Na3AlP2 (Ibam): calculated and measured properties

Volume: calculated: PBE0 22.38 Å³/atom; r2SCAN+D3(BJ)-ATM 21.74 Å³/atom; PBEsol 22.2 Å³/atom; HSE06+D3 20.39 Å³/atom; HSE06 22.4 Å³/atom; MACE-MPA-0 (machine-learned potential) 22.49 Å³/atom; r2SCANh 22.24 Å³/atom; r2SCAN+rVV10 21.99 Å³/atom; r2SCAN 22.31 Å³/atom; vdW-DF-C09 22.11 Å³/atom; vdW-DF3-opt2 22.22 Å³/atom; PBE 22.85 Å³/atom; PET-OMAD-S (machine-learned potential) 22.21 Å³/atom; LDA 21.28 Å³/atom | lab: 22.63 Å³/atom (diffraction)
Density: calculated: vdW-DF3-opt2 1.97 g/cm³; HSE06 1.95 g/cm³; LAK 1.98 g/cm³; PBE 1.91 g/cm³; HSE06+D3 2.14 g/cm³; PBEsol 1.963 g/cm³; r2SCAN 1.96 g/cm³; r2SCAN+rVV10 1.99 g/cm³; r2SCANh 1.96 g/cm³; HSEsol 1.99 g/cm³ | lab: 1.94 g/cm³ (orthorhombic, X-ray density)